## WRu3AlGa (space group I4/mmm, no. 139)
PBEsol results
mass density: 11.78 g/cm3
average nearest-neighbour interatomic distance: 2.599 Å
a-axis length: 4.244 Å
unit cell dimension c: 18.28 Å
mean interatomic distance between aluminum and its 14 nearest neighbouring atoms: 2.772 Å
mean interatomic distance between gallium and its 14 nearest neighbouring atoms: 2.771 Å

## Ga5N2As3 (space group R3m), at 3 GPa
PBEsol results
remark: without LO-TO splitting
top zone-centre optical mode: 615 cm⁻¹

## SrCa2SSe2 (space group Immm)
PBEsol results
static relative permittivity: 12.1

## LaPtSn (space group P-6m2)
r2SCAN results
volume: 25.0 Å3/atom
expt.: LaPtSn (Pnma): volume 23.63 Å³/atom (diffraction)

## Sr3Ga2SnGe (space group Imm2, no. 44)
PBEsol results
lowest zone-center optical phonon frequency (negative if imaginary): 52.46 cm⁻¹

## W6Ge2P (space group P-62m, no. 189)
r2SCAN results
mass density: 15.89 g/cm3
average nearest-neighbour interatomic distance: 2.537 Å
a-axis length: 6.972 Å
unit cell dimension c: 3.176 Å
first-shell ⟨d⟩ at the W site: 2.796 Å

## KTlGe2Br6 (space group R3, no. 146)
HSE06 results
calculated direct gap Eg,dir: 3.553 eV

## InGa5PSb5 (space group P3m1), on the lattice of InGa5PAs5
PBEsol results
electronic DOS in a window of about ±0.4 eV centered on the Fermi energy: 0.101 states/eV per atom

## Ag2InGaSe4 (space group I-4, no. 82)
PET-OMat-S (machine-learned potential) results
volume: 27.4 Å3/atom

## IrNiGeSi (space group Pmc2_1, no. 26)
HSE06 results
calculated band gap: 0.00 eV

## KAgC2 (space group P4/mmm, no. 123), (110) in-plane biaxial strain of -2.25%, no out-of-plane cell relaxation
HSE06 results
calculated band gap: 3.28 eV

## Co4HfNbSi4 (space group Cmmm, no. 65), uniaxial ε_[100] = +2.4%, ε⊥ = 0
HSE12s results
calculated band gap: 0.00 eV

## SrZn2PtGe (space group I4mm, no. 107)
PET-OMat-S (machine-learned potential) results
K0: 69 GPa

## LiNbO2 (space group P63/mmc), +3% uniaxial strain along [11-20], other dimensions held
PBEsol results
strain energy: 10.48 meV per atom
σ (uniaxial, tension positive): 12.11 GPa

## MgB2GeN4 (space group I-42m, no. 121), pressurized to 4 GPa
M06-2X results
calculated direct gap Eg,dir: 7.338 eV

## La3RuZn2 (space group P4/mmm, no. 123), -2.4% biaxial strain parallel to (001)
MACE-MPA-0 (machine-learned potential) results
volume: 24.8 Å3/atom

## BaAg2Te2 (space group I4/mmm)
PET-OMAD-S (machine-learned potential) results
volume: 28.0 Å3/atom

## SrRuGa3 (space group I4mm, no. 107)
PBEsol results
in-plane ρ0 × λ (⊥ c): 12.36 10⁻¹⁶ Ω m²
ρλ product along [001]: 26.14 10⁻¹⁶ Ω m²
polycrystalline Poisson's ratio ν (Hill average): 0.327
speed of sound (longitudinal, polycrystalline): 3.985 km/s
shear sound speed (polycrystalline): 2.021 km/s
θD^el: 248.7 K

## MgCu2GeTe4 (space group I-42m), +1.5% biaxial strain in the (001) plane
B1WC results
calculated band gap: 0.85 eV

## Li2BeSiSe4 (space group I-4, no. 82)
TM results
hole effective mass mh* harmonically averaged over directions: 0.485 m₀

## HfZr2C3 (space group P3m1, no. 156), +0.8% biaxial strain parallel to (0001)
HSE06 results
calculated direct gap Eg,dir: 0.896 eV
strain energy: 1.608 meV per atom
average in-plane stress (σxx + σyy)/2 (tensile > 0): 1.971 GPa

## β-Si3N4 (space group P63/m)
r²SCAN+D3(BJ) results
calculated band gap: 4.99 eV
expt.: Si3N4 (amorphous): band gap 5.0 eV (stoichiometric)

## LaLuPS (space group R3m, no. 160)
rMS-RPBEl results
formation energy per atom: -1.83 eV per atom

## Cd2HgZnTe4 (space group Amm2, no. 38)
HSE06 results
remark: doubtful: it includes the strain energy of another functional's geometry
formation energy per atom: -0.50 eV per atom